Computed values

Task: estimate the HSE06@PBE result for Ba2HfPbO6 (space group P4/mmm).
Answer: computed direct band gap 2.525 eV

Q: What does GGA-PBEsol give for Au6SnGe (space group Pmm2) (-0.8% biaxial strain parallel to (001))?
A: The maximum first-shell bond length around tin is 2.946 Å and the out-of-plane strain ε_⊥ for the (001) orientation is 1.136 %.

Q: What does GGA-PBEsol give for c-zirconium(IV) oxide?
A: The density ρ is 6.290 g/cm^3, the average nearest-neighbor distance is 2.194 Å, the lattice constant a is 5.067 Å and the shortest distance between zirconium and a neighbouring atom is 2.194 Å.
Measurements on it find a density of 6.09 g/cm³ (cubic, approximate) and a = 5.065 Å (cubic).

Q: What does r2SCAN meta-GGA give for calcium manganese oxide (space group Pnma) (ferromagnetic (110) sheets with alternating magnetization)?
A: The largest local magnetic moment (spin contribution) is 2.703 μ_B and the energy difference ΔE with respect to the ferromagnetically initialised state is -34.51 meV per Mn atom.
In the lab, CaMnO3 (perovskite, Pnma) shows an ordered moment of 2.7 μB (for Mn, 97% of Mn as Mn4+).

Q: What does PBE0@PBE give for GeSiO4 (space group Cmmm) (+2% biaxial strain parallel to (001))?
A: The computed direct band gap is 5.539 eV.

Q: What does PET-OMAD-S (machine-learned potential) give for AlInP2 (space group P3m1)?
A: The atomic volume is 21 Å3/atom.

Task: estimate the GGA-PBEsol result for AlB2-type tantalum diboride (+1.5% biaxial strain parallel to (0001)).
Answer: atomic volume 9 Å3/atom
Experiment gives unstrained TaB2 (P6/mmm) a volume of 8.81 Å³/atom (diffraction).

Q: What does rev-vdW-DF2 give for SnCdSe2 (space group P-6m2) (on the lattice of SnHgSe2) (remark: doubtful)?
A: The electronic density of states near the Fermi level (within about 0.2 eV) is 0.049 states/eV per atom.

Q: What does PET-OMAD-S (machine-learned potential) give for niobium(III) nitride (space group I41md) (ε_biax = -2.25% in the (001) plane, all other strains zero)?
A: The ΔE vs. the undeformed cell is 27.29 meV per atom and the direction-averaged in-plane stress σ_ip (positive for tension) is -19.75 GPa.

Q: What does DFT-LDA give for bismuth selenide bromide (space group Pnma) (constrained to the BiSeI lattice)?
A: The average nearest-neighbor distance is 2.823 Å and the average distance from the Br site to its 2 nearest neighbors is 3.022 Å.

Task: estimate the SevenNet-0+D3(BJ) (machine-learned potential) result for Cu2GaAlO4 (space group C2/m).
Answer: heat of formation -1.7 eV atom⁻¹

Q: What does HSE03 give for a two-dimensional crystal of ZrSnSSe3 (uniaxial strain of +3.6% parallel to the shortest primitive vector, no Poisson relaxation) (remark: doubtful: the gap is so narrow that the bands may be crossed or inverted)?
A: The computed direct band gap is 0.581 eV.

Task: estimate the optB88-vdW result for Pb4Sn2P2O13 (space group Imm2).
Answer: atomic volume 13 Å3/atom

Task: estimate the WC result for V2MoRu (space group Fm-3m) (at 4.5 gigapascals).
Answer: electronic density of states near the Fermi level (within about 0.2 eV) 0.533 states/eV per atom

Task: estimate the GGA-PBEsol result for PbSn4S5 (space group I4/mmm).
Answer: lattice constant a 4.082 Å, unit-cell parameter c 28.87 Å, density ρ 5.816 g/cm^3, average nearest-neighbor distance 2.843 Å, shortest S nearest-neighbour distance 2.824 Å and maximum first-shell bond length around sulfur 2.957 Å
Experimentally, PbSn4S5 (montesite) has a density of 5.66 g/cm³ (natural, massive; species status uncertain).

Q: What does MACE-MPA-0 (machine-learned potential) give for In2GeHfO7 (space group Cm) (remark: without LO-TO splitting)?
A: The highest Γ-point phonon frequency is 867 cm^-1.

Q: What does PET-OMat-S (machine-learned potential) give for CoFe (space group Cmmm)?
A: The atomic volume is 11 Å3/atom.
Experimentally, CoFe (Pm-3m) has a volume of 11.66 Å³/atom (diffraction).

Q: What does GGA-PBE give for Al4P3As (space group R3m) (remark: without LO-TO splitting)?
A: The highest Γ-point phonon frequency is 447 cm^-1.

Q: What does r2SCAN meta-GGA give for Ca2BiNbO6 (space group Amm2)?
A: The CBM effective mass is 0.82 m_0.

Q: What does r2SCAN meta-GGA give for AgInSn2 (space group P-6m2) (uniaxial [11-20] strain of -3%)?
A: The electronic density of states near the Fermi level (within about 0.2 eV) is 0.434 states/eV per atom, the ΔE vs. the undeformed cell is 1.283 meV per atom and the axial stress under uniaxial loading (tensile positive) is -0.401 GPa.

Q: What does PET-OMat-S (machine-learned potential) give for Co4HfZrSi4 (space group Cmmm) (applied [001]–[100] shear of +6.75%)?
A: The ΔE vs. the undeformed cell is 15.16 meV per atom and the shear stress τ is 5.325 GPa.

Q: What does GFN1-xTB (tight binding) give for α-titanium (space group P63/mmc)?
A: The bulk modulus is 153 GPa.
In experiments on it, the bulk modulus is 105.1 GPa (300 K).

Q: What does revTPSS give for CuAu-ordered GaAlN2 (uniaxial [001] strain of -3%)?
A: The computed E_gap is 2.8 eV.

Q: What does GGA-PBE give for silver bismuth sulphide (space group R-3m)?
A: The atomic volume is 23 Å3/atom.
Measurements on AgBiS2 (P-3m1) find a volume of 22.79 Å³/atom (diffraction).